Q: What does HSE06@PBE give for cubic silver tantalate?
A: The computed band gap is 3.36 eV.

Task: estimate the HSE03 result for ScInN2 in R-3m, no. 166 (+1.6% biaxial strain in the (0001) plane).
Answer: computed band gap 2.96 eV

Task: estimate the hybrid DFT (HSE06) result for Sn2ZrSe3Te3 in P3m1.
Answer: computed band gap 0.00 eV

Q: What does WC give for SrPtSb in P-6m2, no. 187 (-0.75% biaxial strain in the (0001) plane)?
A: The computed band gap is 0.00 eV.

Task: estimate the PBE0@PBE result for SbSBr (antimony sulfide bromide) in Pnma, no. 62 (+2.4% biaxial strain in the (100) plane).
Answer: computed band gap 2.88 eV
Experiment gives unstrained SbSBr (SbSI type, Pnma) a band gap of 2.22 eV.

Task: estimate the PBE+D3(BJ) result for Ga2S2Te in I4/mmm (on the lattice of In2S2Te).
Answer: computed band gap 0.00 eV

Task: estimate the rSCAN result for RbNbO3 (rubidium niobate) in Amm2, no. 38 (on the lattice of KNbO3).
Answer: computed band gap 2.46 eV

Task: estimate the DFT (PBEsol) result for Mg3As2 in Pn-3m (on the lattice of Mg3P2).
Answer: computed band gap 0.78 eV
In experiments on unstrained Mg3As2 (cubic, Ia-3), the band gap is 2.6 eV.

Q: What does LDA (VWN) give for CoNi4Pd5 in P-6m2, no. 187 (on the lattice of CoNi4Cu5)?
A: The computed band gap is 0.00 eV.

Task: estimate the DFT (r2SCAN) result for stishovite (SiO2) in P42/mnm.
Answer: computed band gap 6.51 eV
As measured, SiO2 (P42/mnm) has an optical gap of 8.75 eV (single crystal, 290 K, optical absorption threshold).

Task: estimate the DFT (LDA) result for Li2SrGa2 in I4/mmm.
Answer: computed band gap 0.00 eV

Q: What does GW (G₀W₀@PBE) give for 1T-hafnium(IV) sulfide?
A: The computed band gap is 1.79 eV.
Measurements on it find a band gap of 1.96 eV.